Simulation summary

At the PBEsol+D3 level, CdHgSSe (P3m1) (-1.6% uniaxial strain along [0001]) shows a V/N of 25.4 Å³ per atom.

At the DFT-PBE level, CrTiHfN₃ (P3m1) (+2% isotropic strain within the (0001) plane) shows a V/N of 10.2 Å³ per atom.

At the PET-OMat-S (machine-learned potential) level, CrWN2 (R-3m) (remark: not the ground state) shows a V/N of 9.5 Å³ per atom.

At the PET-MAD-S 1.6 (machine-learned potential) level, Sr₂HfTiO₆ (I4/m) (+1.6% isotropic strain within the (110) plane) shows a V/N of 13.1 Å³ per atom.

According to DFT-PBEsol, In2GaAlO6 (P-6m2) has a V/N of 11.5 Å³ per atom.

Experiment gives MnS (F-43m) a volume of 21.95 Å³/atom (diffraction). At the DFT-PBE level, MnS (P6₃/mmc) (remark: not the ground state) shows a V/N of 16.3 Å³ per atom.

At the rev-vdW-DF2 level, Ga₄N₃Sb (P3m1) (P = 2 GPa) shows a V/N of 15.0 Å³ per atom.

At the DFT-r2SCAN level, CdHg₃Zn₂O₆ (P3m1) shows a V/N of 15.3 Å³ per atom.

According to r2SCAN+D3(BJ), GeC (P3m1) (-4.5% isotropic strain within the (0001) plane) has a V/N of 10.9 Å³ per atom.

According to PET-OMAD-S (machine-learned potential), MgAg₅Cd₄ (P4/mmm) (-1% isotropic strain within the (110) plane) has a V/N of 17.8 Å³ per atom.

At the DFT-PBE level, Sb₂Se₈I (I422) shows a V/N of 30.3 Å³ per atom.

According to DFT-PBE, FeTi₂S₂Se₂ (C2/m) (P = 20 GPa) has a V/N of 14.3 Å³ per atom.

At the GFN1-xTB (tight binding) level, Zr₃S₄ (Cmmm) (-1.5% isotropic strain within the (100) plane) shows a V/N of 21.5 Å³ per atom.

According to PET-OMat-S (machine-learned potential), orthorhombic YCoO₃ has a V/N of 10.5 Å³ per atom.

According to DFT-PBEsol, MgHg₄S₅ (I-4m2) has a V/N of 24.9 Å³ per atom.

According to DFT-PBEsol, ScInN₂ (R-3m) (+1% isotropic strain within the (0001) plane) has a V/N of 12.1 Å³ per atom.

At the DFT (LDA) level, Sn2Si3 (Cm) (+1% biaxial strain in the (001) plane) shows a V/N of 25.4 Å³ per atom.

According to EAM (force field), CoAgCu₂ (P4/mmm) (P = 2.5 GPa) has a V/N of 13.1 Å³ per atom.

According to MACE-MPA-0 (machine-learned potential), Mg₃Zn₅O₈ (P3m1) (P3m1-type order, 25% pairs of dissimilar atoms) has a V/N of 12.3 Å³ per atom.

At the MACE-MPA-0 (machine-learned potential) level, In₃Al₂As₂Sb₃ (Imm2) (-0.75% isotropic strain within the (001) plane) shows a V/N of 30.5 Å³ per atom.

At the SevenNet-l3i5+D3(BJ) (machine-learned potential) level, Bi₂Sb₂Se₃Te₃ (C2/m) shows a V/N of 30.0 Å³ per atom.

Measurements on LiGaS2 (Pna21) find a volume of 19.90 Å³/atom (diffraction). At the PET-OMAD-S+D3(BJ) (machine-learned potential) level, LiGaS₂ (Cm) shows a V/N of 18.8 Å³ per atom.

At the DFT-PBEsol level, Cs2ScTlCl6 (Fm-3m) (+0.8% biaxial strain in the (001) plane) shows a V/N of 33.1 Å³ per atom.

At the PET-OMat-S (machine-learned potential) level, Pd4BC (I422) shows a V/N of 12.0 Å³ per atom.

When Ca2RuO4 (Pbca) is measured, the volume is 12.69 Å³/atom (diffraction). According to SevenNet-0 (machine-learned potential), Ca2RuO4 (Cmce) has a V/N of 12.8 Å³ per atom.

At the DFT-PBEsol level, AlB₂N₂As (Cm) shows a V/N of 15.4 Å³ per atom.

At the MACE-MPA-0 (machine-learned potential) level, In₃GaP₂As₂ (Cm) shows a V/N of 26.6 Å³ per atom.

At the GFN1-xTB (tight binding) level, InB₇N₈ (Cmm2) (P = 2 GPa) shows a V/N of 9.6 Å³ per atom.

Experiment gives Ge (P43212) a volume of 20.45 Å³/atom (diffraction). According to RPBE, ST12 Ge has a V/N of 22.3 Å³ per atom.

According to PET-OMAD-S (machine-learned potential), GaAlO₃ (R32) (P = 2.5 GPa) has a V/N of 9.0 Å³ per atom.

When TiCu (P4/nmm) at ambient pressure is measured, the volume is 14.22 Å³/atom (diffraction). According to DFT-PBEsol, gamma-TiCu (P = 1.5 GPa) has a V/N of 13.7 Å³ per atom.

Measurements on KBiS2 (R-3m) find a volume of 27.18 Å³/atom (293 K, diffraction). At the DFT (LDA) level, beta-KBiS₂ shows a V/N of 25.6 Å³ per atom.